Q: What does PBE give for RbNi₄Sn₆ (space group Fddd, #70)?
A: The lattice constant a is 8.193 Å, the lattice constant b is 9.733 Å and the lattice constant c is 23.12 Å.

Q: What does LDA give for a two-dimensional (2D) nanosheet of TiSeTe (fixed HfSeTe cell) (remark: doubtful)?
A: The density of states within about 0.2 eV of the Fermi level is 0.309 states/eV per atom.

Q: What does MACE-MPA-0 (machine-learned potential) give for Fe₄RhCo₃ (space group P4/mmm, #123) (biaxial ε∥ = -2.4%, (001) plane)?
A: The volume is 12.0 Å³ per atom.

Task: estimate the PBEsol result for a two-dimensional (2D) nanosheet of ordered Mo₀.₂₅W₀.₇₅Se₁.₅Te₀.₅ (-1% in-plane uniaxial strain perpendicular to the shortest lattice vector).
Answer: transverse strain in the plane 0.176 %

As measured, InP (F-43m) has a static permittivity of 12.56 (neither constant stress nor constant strain).
Q: What does PBEsol give for wurtzite indium phosphide (space group P6₃mc, #186) (remark: doubtful)?
A: The static dielectric constant is 13.6.

Task: estimate the PET-OMat-S (machine-learned potential) result for a two-dimensional (2D) nanosheet of antimony telluride (under an in-plane biaxial strain of +2%).
Answer: energy relative to the unstrained cell 5.334 meV/atom and mean in-plane stress, positive in tension 1.277 N/m

Task: estimate the PET-OMAD-S (machine-learned potential) result for ordered CsSrCl₁.₅Br₁.₅ (space group P4̄m2, #115).
Answer: volume 38.2 Å³ per atom

Q: What does PBE give for Al₃NP₂ (space group P3m1, #156) (+3% biaxial strain parallel to (0001), zero out-of-plane strain)?
A: The energy relative to the unstrained cell is 19.98 meV/atom and the mean in-plane stress, positive in tension is 5.885 GPa.

Experimentally, unstrained SnO2 (P42/mnm) has an electron mass of 0.3 m_e (density-of-states).
Q: What does revPBE+D3(BJ) give for anatase-type tin dioxide (+2.4% biaxial strain parallel to (001), zero out-of-plane strain)?
A: The mean electron effective mass is 0.22 electron masses.

Task: estimate the PET-MAD-S 1.6 (machine-learned potential) result for NiAl2 (space group P-3m1).
Answer: volume 13.5 Å³ per atom

Experiment gives unstrained S (octahedral (orthorhombic), Fddd) a density of 2.07 g/cm³ (273 K).
Task: estimate the PBE+D3(BJ) result for S (space group P3221) (-1.5% uniaxial strain along [1-100]).
Answer: lattice constant c 4.429 Å, density 2.290 g/cm³, mean distance to the nearest neighbour 2.085 Å, shortest distance from S to its first shell of neighbours 2.084 Å, longest distance from S to its first shell of neighbours 2.086 Å and mean transverse strain 0.428 %

Task: estimate the PBEsol result for a two-dimensional (2D) nanosheet of TaMoSe₄ (under an in-plane biaxial strain of +2.4%).
Answer: mean distance to the nearest neighbour 2.556 Å, height between the outermost atoms 3.288 Å, shortest distance from Ta to its first shell of neighbours 2.578 Å and longest distance from Ta to its first shell of neighbours 2.592 Å

Task: estimate the PBEsol result for a two-dimensional (2D) nanosheet of platinum disulfide (under an in-plane biaxial strain of +2%).
Answer: ionization potential 6.31 eV

As measured, unstrained BaTiO3 (P4mm) has a volume of 12.81 Å³/atom (298 K, diffraction).
Task: estimate the PBEsol result for tetragonal barium titanate (-2% [001] uniaxial strain).
Answer: volume 12.6 Å³ per atom

Task: estimate the PBE result for Hf₂Si₂SO₇ (space group Cm, #8) (remark: doubtful).
Answer: hole mass (harmonic mean over directions) 1.611 m_e

Q: What does GLLB-SC give for cerussite (lead carbonate)?
A: The hole mass (harmonic mean over directions) is 1.496 m_e.

Q: What does optB88-vdW give for HfZr₂SnO₈ (space group I4̄2m, #121)?
A: The hole mass (harmonic mean over directions) is 1.528 m_e.

Q: What does PBEsol give for ordered Ge₀.₅Si₀.₅O₂ (space group C2, #5)?
A: The computed smallest direct gap is 4.325 eV.

Task: estimate the r2SCAN result for Mn₂GaSi (space group Pmn2₁, #31) (treated as non-magnetic).
Answer: computed band gap 0.00 eV

Q: What does r2SCAN give for Mn5NiSnGe (space group Amm2) (-1.5% uniaxial strain along [001], other dimensions held)?
A: The computed band gap is 0.00 eV.

Task: estimate the PET-MAD-S 1.6 (machine-learned potential) result for In₃AuP₄ (space group Pmmm, #47).
Answer: formation energy 0.28 eV per atom

Q: What does r2SCAN+rVV10 give for ordered GeS₀.₂₅Se₀.₅Te₀.₂₅ (space group Pm, #6) (biaxial ε∥ = -1%, (001) plane)?
A: The mean electron effective mass is 0.27 electron masses.

Q: What does PBE give for Hg2TeS (space group P4/mmm)?
A: The formation energy is 0.00 eV per atom.

Q: What does PBEsol give for Mg2CdZn2O5 (space group Imm2) (remark: doubtful)?
A: The hole mass (harmonic mean over directions) is 0.770 m_e.